First-principles data

With r2SCAN meta-GGA, we obtain for Sn2Ge4Si3C3 [Cm] a volume per atom of 18 Å^3/atom.
Calculations on YSc2InN4 (yttrium scandium indium nitride) [Cmmm] (+1% biaxial strain parallel to (001)) with r2SCAN meta-GGA yield a volume per atom of 13 Å^3/atom.
With PET-OMat-S (machine-learned potential), we obtain for BaAl2Ge2 (barium aluminum germanide) [Fmmm] (remark: doubtful: it relaxed to a cell whose proportions differ from the given one's by over 8%) a volume per atom of 24 Å^3/atom. Experimentally, BaAl2Ge2 (I4/mmm) has a volume of 23.56 Å³/atom (diffraction).
With SevenNet-l3i5 (machine-learned potential), we obtain for La2SeSHF [P-6m2] (SL with (m, n) = (2, 2)) a volume per atom of 20 Å^3/atom.
Calculations on L10 NiFe [P4/mmm] with MS1 yield a volume per atom of 11 Å^3/atom. As measured, NiFe (P4/mmm) has a volume of 11.49 Å³/atom (diffraction).
Calculations on In2Al2Sb3As [R3m] with r2SCAN meta-GGA yield a volume per atom of 31 Å^3/atom.
With DFT-LDA, we obtain for LiBSe2 [I-42d] a volume per atom of 17 Å^3/atom.
Calculations on Bi2GeO5 [Cmc21] (+1% biaxial strain in the (001) plane) with DFT (PBEsol) yield a volume per atom of 15 Å^3/atom. In the lab, unstrained Bi2GeO5 (Cmc21) shows a volume of 14.46 Å³/atom (diffraction).
Calculations on BaLaTi2O6 (barium lanthanum titanium oxide) [P4/mmm] with DFT (PBEsol) yield a volume per atom of 12 Å^3/atom.
Calculations on AgAlGeSe4 [I-4] with WC yield a volume per atom of 25 Å^3/atom.
With MACE-MPA-0 (machine-learned potential), we obtain for Zn5InTe [P4/mmm] a volume per atom of 21 Å^3/atom.
With PET-OMat-S (machine-learned potential), we obtain for CrNi5 [Cmmm] a volume per atom of 11 Å^3/atom.